DFT results

We ran DFT (PBEsol) on monoclinic Ge2O6Sn in C2, monoclinic (remark: doubtful) and found that its hole mass (harmonic mean over directions) is 5.399 m_e.
We ran DFT (PBE) on orthorhombic magnesium mercury oxide (Mg3HgO4) in Cmmm, orthorhombic (remark: doubtful) and found that its hole mass (harmonic mean over directions) is 1.157 m_e.
We ran DFT (PBE) on hexagonal titanium tin nitride (Ti3Sn3N8) in P-6, hexagonal (remark: doubtful) and found that its hole mass (harmonic mean over directions) is 1.272 m_e.
When defect chalcopyrite Ga2HgS4 is calculated with SCAN, the hole mass (harmonic mean over directions) is 0.415 m_e.
We ran DFT (PBE) on trigonal scandium indium gallium nitride (ScInGaN3) in P3m1, trigonal (-1.6% biaxial strain in the (10-10) plane) (remark: doubtful) and found that its hole mass (harmonic mean over directions) is 0.657 m_e.
When tetragonal Br5Ge2K in I4/mcm, tetragonal is calculated with DFT (PBEsol), the hole mass (harmonic mean over directions) is 1.350 m_e, the shear modulus (Hill average) is 8.31 GPa, the Young's modulus (Hill average) is 20.67 GPa, the elastic constant C11 is 23.02 GPa and the elastic constant C12 is 13.21 GPa.
When monoclinic strontium scandium tantalum oxide (Sr2ScTaO6) in C2/c, monoclinic is calculated with DFT (PBE) (remark: doubtful), the hole mass (harmonic mean over directions) is 1.931 m_e.
We ran revPBE on Be3HgO4 in I-42m (remark: doubtful) and found that its hole mass (harmonic mean over directions) is 1.962 m_e.
Experimentally, unstrained GeS (orthorhombic layered, Pnma) has a hole mass of 1.59 m_e (along b, 77 K, ARPES). We ran rev-vdW-DF2 on orthorhombic GeS in Pnma (-0.5% biaxial strain in the (100) plane) and found that its hole mass (harmonic mean over directions) is 0.485 m_e, its energy relative to the unstrained cell is 0.451 meV/atom and its mean in-plane stress, positive in tension is -0.540 GPa.
We ran RPBE on rhombohedral magnesium bismuth titanium oxide (MgBi2TiO6) in R3, rhombohedral (-0.8% biaxial strain in the (0001) plane) (remark: doubtful) and found that its hole mass (harmonic mean over directions) is 2.299 m_e.
When orthorhombic barium tin titanium oxide (BaSnTi2O7) in Imma, orthorhombic is calculated with DFT (r2SCAN), the hole mass (harmonic mean over directions) is 0.660 m_e.
When trigonal Mo2Se3Te in P3m1, trigonal (-0.5% uniaxial strain along [11-20]) is calculated with PBE+D3(BJ), the hole mass (harmonic mean over directions) is 1.201 m_e, the energy relative to the unstrained cell is 0.292 meV/atom and the uniaxial stress, positive in tension is -0.830 GPa.
When β-Li3O4P (+2.4% uniaxial strain along [001]) is calculated with rSCAN, the hole mass (harmonic mean over directions) is 3.424 m_e.
When SnSi5C6 in P3m1 is calculated with DFT (PBE), the hole mass (harmonic mean over directions) is 0.581 m_e.
When LaYTa2S8 in Cm is calculated with r2SCAN+rVV10, the hole mass (harmonic mean over directions) is 2.216 m_e.
When AlB4N5 in R3m is calculated with DFT (r2SCAN), the hole mass (harmonic mean over directions) is 0.931 m_e.
When Cu2InAlSe4 in P-3m1 (+0.75% uniaxial strain along [11-20]) is calculated with GLLB-SC, the hole mass (harmonic mean over directions) is 0.659 m_e.
We ran DFT (r2SCAN) on hexagonal tungsten molybdenum sulfide (W3MoS8) in P-6m2, hexagonal (at 6 GPa) and found that its hole mass (harmonic mean over directions) is 0.503 m_e.
When monoclinic Cd4SSe2Te in Cm, monoclinic (-3% uniaxial strain along [010], other dimensions held) is calculated with AM05, the hole mass (harmonic mean over directions) is 0.172 m_e.
We ran MS2 on hexagonal AlBN2 in P-6m2, hexagonal (at 1 GPa) (remark: doubtful) and found that its hole mass (harmonic mean over directions) is 1.828 m_e.
When Mg3CdZn2S6 in P3m1 is calculated with DFT (PBEsol), the hole mass (harmonic mean over directions) is 0.601 m_e.
When monoclinic hafnium titanium oxide (HfTiO4) in Pc, monoclinic (-1.5% biaxial strain in the (010) plane) is calculated with DFT (PBEsol) (remark: doubtful), the hole mass (harmonic mean over directions) is 4.275 m_e.
We ran DFT (PBE) on La2ZnSiO6 in P4/mmm and found that its hole mass (harmonic mean over directions) is 0.689 m_e.
When cubic hafnium nitride (Hf3N4) in I-43d, cubic is calculated with DFT (PBEsol), the hole mass (harmonic mean over directions) is 1.259 m_e.